compound & symmetry & system & method & theoretical smallest direct gap [eV] & experimental value \\
\hline
vacancy-ordered double perovskite cesium hafnium chloride & - & - & WC & 4.206 & optical gap = 5.6 eV (powder, photoluminescence excitation maximum of the intrinsic 375 nm emission) \\
ordered Ga0.5Al0.5N & P3m1 & uniaxial strain ∥ [1-100]: +2% & GW (G0W0 from PBE) & 3.774 & - \\
lanthanum lutetium oxide & P3m1 & uniaxial strain ∥ [0001]: +1.6% & AM05 & 4.513 & LaLuO3 (Pnma): optical gap = 5.6 eV (at an unstated temperature, on a single crystal) \\
cubic barium titanate & - & P = 3 GPa & LDA & 1.818 & BaTiO3 (Pm-3m) at ambient pressure: band gap = 3.41 eV (thermal gap from high-temperature equilibrium conductivity (above 600 C), conductivity minimum vs PO2) \\
Ga2InP3 & P3m1 & (11-20) plane strained biaxially by -3.6%, remaining dimensions unchanged & rSCAN & 1.327 & - \\
Cs2PdAs2 & Cmcm & - & HSE06@PBE & 1.826 & - \\
GeSi3C4 & P3m1 & - & PBE & 3.296 & - \\
zinc-blende GaP & F-43m & -1.2% biaxial strain in the (001) plane & HSE06@PBE & 2.534 & unstrained GaP (F-43m): smallest direct gap = 2.9 eV (0 K) \\
GeSeSnTe & Pm & - & GW (G0W0 from PBE) & 0.825 & - \\
MgGeP2 & Pna21 & - & HSE06@PBE & 2.353 & MgGeP2 (sphalerite, F-43m): band gap = 2.0 eV \\
rhodochrosite (manganese carbonate) & R-3c & - & PBE & 2.224 & - \\
W2MoO9 & Cmmm & - & RPBE & 1.035 & - \\